formula & symmetry & case & theory & remark & highest Γ-point phonon frequency [cm⁻¹] & measured \\
\hline
ordered K$_{0.5}$Na$_{0.5}$TaO$_3$ & Amm2 & pressurized to 2.5 GPa & PBEsol & without LO-TO splitting & 893 & - \\
Cd$_2$BeSe$_2$Te & P3m1 & - & r²SCAN & without LO-TO splitting & 506 & - \\
RuTiAs & P$\bar{6}$2m & - & PET-OMat-S (machine-learned potential) & without LO-TO splitting & 287 & - \\
ordered Na$_{0.5}$K$_{2.5}$P & P3m1 & - & PBEsol & without LO-TO splitting & 193 & - \\
Cu$_2$NiIr$_3$ & P4mm & - & PET-OMat-S (machine-learned potential) & without LO-TO splitting & 246 & - \\
Ir$_2$NiSi$_2$ & P$\bar{3}$m1 & - & HSE06 & without LO-TO splitting & 381 & - \\
C14H8S6 & P21/c & - & PET-OMat-S+D3(BJ) (machine-learned potential) & without LO-TO splitting & 3177 & - \\
Mo$_7$Nb$_3$ & C2/m & - & PET-MAD-S 1.6 (machine-learned potential) & without LO-TO splitting & 223 & - \\
cubic CsPbCl3 & Pm-3m & - & r²SCAN & without LO-TO splitting & 128 & - \\
Pt$_4$Te & P$\bar{4}$2$_1$c & - & PET-OMat-S (machine-learned potential) & without LO-TO splitting & 169 & - \\
SnHf$_5$N$_8$ & F$\bar{4}$3m & - & PBEsol & without LO-TO splitting & 783 & - \\
Cd$_6$SSe$_2$Te$_3$ & Pmm2 & - & r²SCAN & without LO-TO splitting & 259 & - \\
Ti$_2$OF$_5$ & Imm2 & - & SevenNet-l3i5 (machine-learned potential) & without LO-TO splitting & 604 & - \\
Zn$_2$NiIr$_2$MnTa$_2$ & P$\bar{4}$m2 & - & PET-OMat-S (machine-learned potential) & without LO-TO splitting & 239 & - \\
Ge$_3$Sn$_3$S$_4$Se$_2$ & C2/m & - & PET-MAD-S 1.6 (machine-learned potential) & without LO-TO splitting & 222 & - \\
BiGaNb$_6$ & Pm$\bar{3}$ & - & PBEsol & without LO-TO splitting & 197 & - \\
IrHf$_2$Ge$_2$ & P4/mbm & - & MACE-MPA-0 (machine-learned potential) & without LO-TO splitting & 228 & - \\
YScS & P4/nmm & - & SG4 & without LO-TO splitting & 318 & - \\
WY$_2$ & I4/mmm & pressurized to 4 GPa & r²SCAN & without LO-TO splitting & 188 & - \\
Ba$_3$SiO & Imma & - & SG4 & without LO-TO splitting & 310 & - \\
ZrSiO$_4$ & Pmmm & - & PBEsol & without LO-TO splitting & 922 & ZrSiO4 (zircon, tetragonal, I41/amd): highest zone-centre phonon = 1008 cm⁻¹ (Raman spectroscopy) \\
GaBPAs & R3m & -1.2% biaxial strain in the (0001) plane & BEEF-vdW & without LO-TO splitting & 699 & - \\
AuPd$_3$Nb$_6$ & Amm2 & - & PBEsol & without LO-TO splitting & 236 & - \\
C6H4Br2O2Se & Pc & - & r²SCAN+D3(BJ) & without LO-TO splitting & 3140 & - \\
ordered Mg$_{0.5}$Hg$_{0.5}$S$_{0.75}$Te$_{0.25}$ & R3m & - & MACE-MPA-0+D3(BJ) (machine-learned potential) & without LO-TO splitting & 341 & - \\
SnTi$_2$Hf$_2$S$_{10}$ & C2/m & - & PET-MAD-S 1.6+D3(BJ) (machine-learned potential) & without LO-TO splitting & 365 & - \\
Na2LaSbSe4 & P2/m & - & PET-MAD-S 1.6 (machine-learned potential) & without LO-TO splitting & 186 & - \\
Ir$_4$TaCa$_2$Si$_3$ & P$\bar{4}$m2 & - & HSE06 & without LO-TO splitting & 431 & - \\
RuMn$_3$Y$_2$Si$_4$ & P$\bar{4}$m2 & - & r²SCAN & without LO-TO splitting & 374 & - \\
Ge$_3$Se$_2$S & Amm2 & - & rev-vdW-DF2 & without LO-TO splitting & 271 & - \\
BiIn$_2$AgSe$_2$ & I$\bar{4}$m2 & - & PBEsol & without LO-TO splitting & 186 & - \\
B$_4$P$_3$Bi & Amm2 & - & GFN1-xTB (tight binding) & without LO-TO splitting & 780 & - \\